Calculated properties

compound, space group, case, functional, remark, result, experimental value
monoclinic NpRuGa2(12-1) surface, P21/m, -, r2SCAN, -, surface formation energy 1.3 J m⁻², -
Pb2CdTeO6, C2/c, (100) surface, r²SCAN+rVV10, -, surface formation energy 0.9 J m⁻², -
Ba5(BO3)3F, Pnma, -, r2SCAN, -, modulus of rigidity 24 GPa; modulus of elasticity in tension 63 GPa, -
tetragonal Ga2TeSe2, I41md, -, HSE06, -, calculated lowest direct bandgap 2.68 eV; calculated SOC-corrected band gap 2.41 eV, -
hexagonal LiBaAs, P-6m2, -, HSE06, -, calculated energy band gap 1.2 eV, -
orthorhombic CdZn2Te2Se, Cmc21, -, r²SCAN+rVV10, -, calculated energy band gap 1.5 eV, -
tuite (Ca3(PO4)2), -, -, r²SCAN+rVV10, -, mass density 3.52 g cm⁻³; energy relative to the most stable decomposition products -26 meV/atom; cohesive energy Ec 6.00 eV per atom, "density 3.452 g/cm³ (γ (tuite structure), synthetic, X-ray density, powder X-ray diffraction); Ca3(PO4)2 (phase not stated): cohesive energy 7278 kJ/mol (298 K, standard enthalpy of atomisation)"
TiMnBe4, F-43m, -, r2SCAN, -, mass density 3.90 g cm⁻³; energy relative to the most stable decomposition products -43 meV/atom; cohesive energy Ec 4.15 eV per atom; density of states at the Fermi level 0.25 per eV per atom, -
tetragonal WMn3Ni12, P4/mmm, -, r2SCAN, -, E_form -0.2 eV per atom, -
monoclinic SO3(10-2) surface, P21/c, -, r²SCAN+rVV10, -, surface formation energy 0.1 J m⁻², -
Cu3PTe4, I-42m, -, r²SCAN+rVV10, -, magnetization M 0.0 μ_B/atom, -
monoclinic ZrTi5C6(131) surface, C2/m, -, r2SCAN, "on (131), with the saddle 0.35 eV below the gas", r2SCAN activation energy for H2O dissociation from the gas phase 0.00 eV, -
tetragonal NbGeAs, P4/nmm, -, r2SCAN, -, mass density 7.81 g cm⁻³; energy relative to the most stable decomposition products 21 meV/atom; cohesive energy Ec 4.89 eV per atom; density of states at the Fermi level 0.31 per eV per atom, -
Ho3AlC3, Pmma, (210) surface, r²SCAN+rVV10, -, work function 3.0 eV, -
hexagonal V3S4, P63/m, -, PBEsol, -, E_form -1.1 eV per atom, -
orthorhombic K2ZnGeO4(100) surface, Pca21, -, r2SCAN, -, surface formation energy 0.7 J m⁻², -
rhombohedral Mg16Sn15O45(NO3), R3, -, r²SCANh, -, E_form -2.2 eV per atom, -
Mn2Pt5Zn, Pbam, neutral Mn vacancy, r2SCAN, -, net magnetic moment of the vacancy supercell relative to the pristine supercell -5.04 μB, -
hexagonal Zr3C2Sb, P63/mmc, -, r2SCAN, -, V/N 16 Å³/atom, -
M'-type YTaO4, -, -, HSE06, -, calculated lowest direct bandgap 6.11 eV, "YTaO4 (C2/c): optical gap 5.0 eV (single crystal, absorption edge from Tauc plots of polarized transmittance)"
Ti7VO8(SO4)8, P1, -, HSE06, -, calculated energy band gap 3.0 eV, -
HfTaN2, Pbcm, -, r2SCAN, -, V/N 11 Å³/atom, -
monoclinic Pt11InGe24, P2/m, -, r2SCAN, -, E_form -0.3 eV per atom, -
ScInTe2, R-3m, -, r²SCANh, -, calculated energy band gap 0.0 eV, -